Calculations on β-TaNO (P2<sub>1</sub>/c) with PBE yield a computed E<sub>g</sub>^dir of 2.161 eV. As measured, it has a smallest direct gap of 2.67 eV (powder, optical).